Calculated properties

## HgZn₂Se₃ (Cc, #9)
r2SCAN meta-GGA results
magnetic moment: 0.00 μB per atom

## ordered Cd₀.₅Zn₀.₅Te (I4̄2d, #122)
Boltzmann equation in the hybrid HSE06 results
proportion of lattice thermal conductivity due to interband phonon tunnelling at 300 K (Boltzmann transport, HSE06): 2.00 %
lattice thermal conductivity anisotropy ratio κ_max/κ_min at 300 K (BTE, HSE06): 1.06
lattice thermal conductivity along the least conductive direction at 300 K (BTE, HSE06): 5.73 W/mK
mean relative phonon linewidth at 300 K (BTE, HSE06): 1.20 %
Tr(κph)/3 at 300 K at the HSE06 level: 5.96 W/mK
observed: Cd0.5Zn0.5Te (alloy, F-43m): thermal conductivity 2.473 W/(m K) (295 K, photopyroelectric diffusivity and effusivity)